Simulation summary

Compound, Symmetry, Case, Functional, Result, measured
Mn2SnSiO6, I-42d, -, r²SCAN+U+rVV10, theoretical density 5.17 g/cc; formation energy with respect to competing phases 59 meV per atom, -
rhombohedral SnSi3, "R-3m, no. 166", -, r²SCAN, formation energy 0.12 eV/atom, -
tetragonal ZnTi2GeS6, "I41/amd, no. 141", -, r²SCAN+rVV10, average volume per atom 19.5 Å^3/atom, -
orthorhombic InWN3, "I212121, no. 24", -, r²SCAN, average volume per atom 13.1 Å^3/atom, -
brownmillerite Sr2Co2O5, "Pnma, no. 62", -, r²SCAN+U, formation energy -2.11 eV/atom, -
Pd6GaSb2, P-62m, -, r²SCAN, bulk modulus K 145 GPa, -
orthorhombic vanadium disilicide, "Cmcm, no. 63", -, r²SCAN, average volume per atom 12.9 Å^3/atom, VSi2 (P6422): volume 12.82 Å³/atom (diffraction)
triclinic Ga2AlSbTe6, "P1, no. 1", spin-paired calculation, r²SCAN+rVV10, theoretical density 5.39 g/cc; crystal binding energy relative to isolated atoms 3.10 eV/atom, -